Simulation summary

* Rh-Sn compound RhSn2 [I4/mcm], +2% (001) biaxial strain: HISS (remark: without LO-TO splitting) highest zone-center phonon frequency 247 cm⁻¹
* Pt-Pb compound Pt5Pb [Cmmm]: HSE12s (remark: without LO-TO splitting) highest zone-center phonon frequency 174 cm⁻¹
* Ca-Ru-Ga compound CaRu2Ga3 [P6/mmm]: PET-MAD-S 1.6 (machine-learned potential) (remark: without LO-TO splitting) highest zone-center phonon frequency 276 cm⁻¹
* ordered CaMnSn0.75Ge0.25 [I4mm], fixed Sr4Mn4Sn3Ge cell: DFT-r2SCAN (remark: without LO-TO splitting) highest zone-center phonon frequency 185 cm⁻¹
* RbNaAuAs [Ama2]: PET-OMAD-S (machine-learned potential) (remark: without LO-TO splitting) highest zone-center phonon frequency 217 cm⁻¹
* Sc-Ti-Al compound ScTiAl4 [F-43m]: DFT-HSE06 (remark: without LO-TO splitting) highest zone-center phonon frequency 520 cm⁻¹
* TlKGeCl6 [F-43m], fixed CsKGeCl6 cell: DFT-PBEsol (remark: without LO-TO splitting) highest zone-center phonon frequency 303 cm⁻¹
* YPdP [P63/mmc]: WC (remark: without LO-TO splitting) highest zone-center phonon frequency 329 cm⁻¹
* LiLaSe2 [R-3m]: SevenNet-l3i5 (machine-learned potential) (remark: without LO-TO splitting) highest zone-center phonon frequency 215 cm⁻¹
* BiSbSe2Te [P2_1/m], at a pressure of 3 GPa: rVV10 (remark: without LO-TO splitting) highest zone-center phonon frequency 178 cm⁻¹ [measured: BiSbSe2Te (alloy, R-3m) at ambient pressure: highest zone-centre phonon 186.6 cm⁻¹ (5 K, Raman)]
* tungsten vanadium nitride (WVN) [P3m1]: DFT-PBEsol (remark: without LO-TO splitting) highest zone-center phonon frequency 570 cm⁻¹
* HfNb2Ru3N6 [P312]: DFT-PBEsol (remark: without LO-TO splitting) highest zone-center phonon frequency 634 cm⁻¹